Calculated properties

AlB7N8 (Cm), +1% biaxial strain in the (001) plane / DFT (PBE) / volume: 6.6 Å³ per atom
NiPd₂IrGe₂ (P4̄m2), -2.4% strain applied along the [100] axis / DFT (PBEsol) / calculated band gap: 0.00 eV
Sc₂YN₃ (P3̄m1), (0001) biaxial strain, ε = -0.5% / SevenNet-l3i5 (machine-learned potential) / energy relative to the unstrained cell: 0.778 meV/atom / mean in-plane stress, positive in tension: -1.968 GPa
andalusite (Al₂SiO₅), (001) biaxial strain, ε = -1.5% / rigid-ion Morse (force field) / volume: 10.3 Å³ per atom [measured: unstrained Al2SiO5 (Pnnm): volume = 10.69 Å³/atom (diffraction)]